Calculated properties

According to PBEsol, Hf$_{2}$NbNiSi$_{4}$ (space group Pm, no. 6) has an E$_{f}$ of -0.58 eV per atom.
According to PBEsol, lanthanum lutetium oxide (space group P$\bar{3}$m1, no. 164) has a computed electronic band gap of 3.23 eV. Measurements on LaLuO3 (perovskite, Pnma) find an optical gap of 5.6 eV.
According to PBEsol, wolframite-type magnesium wolframate (space group P2/c, no. 13) ((010) in-plane biaxial strain of -3%) has a strain-induced change in total energy of 17.82 meV/atom and a ⟨σ$_{∥}$⟩ (tension positive) of -8.616 GPa.
At the SevenNet-0 (machine-learned potential) level, BaO$_{6}$SrZr$_{2}$ (space group Pmm2, no. 25) shows a lowest zone-center optical phonon frequency (negative if imaginary) of 46.83 cm^-1.
At the TPSS level, PbCdH4 (space group P4/mmm) shows a density of states within about 0.2 eV of the Fermi energy of 0.083 states/eV per atom.
According to PBEsol, Ru$_{3}$Si$_{2}$Y (space group P6/mmm, no. 191) ((11$\bar{2}$0) in-plane biaxial strain of -1%) has a density of states within about 0.2 eV of the Fermi energy of 0.885 states/eV per atom, a strain-induced change in total energy of 3.326 meV/atom and a ⟨σ$_{∥}$⟩ (tension positive) of -3.520 GPa.
According to r²SCAN, manganese monotelluride (space group P6$_{3}$/mmc, no. 194) ((0001) in-plane biaxial strain of -1.2%) has a computed electronic band gap of 0.00 eV. Measurements on unstrained MnTe (hexagonal, P63/mmc) find an optical gap of 1.25 eV (300 K, optical absorption and reflection).
According to PBE+D3(BJ), BrMoTe$_{4}$ (space group P$\bar{1}$, no. 2) (1 GPa) has a m$_{h}$* (harmonic average over directions) of 0.507 m_e.
At the PBEsol level, gold (space group Fm$\bar{3}$m, no. 225) shows a C44 of 36.65 GPa, a ν (Hill average) of 0.433, a speed of sound (longitudinal, polycrystalline) of 3.294 km s⁻¹, a transverse elastic wave velocity in the polycrystal of 1.133 km s⁻¹ and a θ$_{D}$ from the mean sound velocity of 149.2 K. In the lab, it shows a C44 of 42 GPa (fcc), a Poisson's ratio of 0.42, a longitudinal speed of sound of 3240 m/s (293 K, hard-drawn), a transverse speed of sound of 1200 m/s (293 K, hard drawn) and a Debye temperature of 175 K (from electrical resistivity).
At the MACE-MPA-0 (machine-learned potential) level, Ge$_{3}$N$_{8}$Si$_{3}$ (space group R3, no. 146) ((0001) in-plane biaxial strain of +1%, no out-of-plane cell relaxation) shows a strain-induced change in total energy of 3.493 meV/atom and a ⟨σ$_{∥}$⟩ (tension positive) of 5.067 GPa.
According to LDA (VWN), Rb2AgBiCl6 (space group Fm-3m) has a m$_{h}$* (harmonic average over directions) of 0.405 m_e.
At the PBE level, CoFe$_{2}$MnPt$_{2}$ (space group P2/m, no. 10) shows a density ρ of 12.57 g cm⁻³, an avg. NN distance r$_{NN}$ of 2.549 Å, a lattice constant a of 4.497 Å, a lattice parameter b of 2.791 Å, a cell parameter along the c axis of 6.544 Å and a conventional-cell β of 97.94 deg.
At the r²SCAN level, GeO$_{8}$Ti$_{3}$ (space group P312, no. 149) (remark: doubtful) shows an electron effective mass m* of 1.58 m_e.
According to rev-vdW-DF2, Bi$_{4}$GeTe$_{7}$ (space group P$\bar{3}$m1, no. 164) has a mean atomic volume of 33.6 Å^3/atom.
At the PBEsol level, CdO$_{3}$Sn$_{2}$ (space group P2$_{1}$/m, no. 11) (constrained to the PbSn$_{2}$O$_{3}$ lattice) shows an avg. NN distance r$_{NN}$ of 2.139 Å and a Cd-site bond length averaged over the 4 nearest neighbours of 2.241 Å.
According to PBE, iron monoselenide (space group P4/nmm, no. 129) (remark: doubtful) has a density of states within about 0.2 eV of the Fermi energy of 0.756 states/eV per atom and a ⟨v$_{F}$⟩ of 2.494 10⁵ m/s.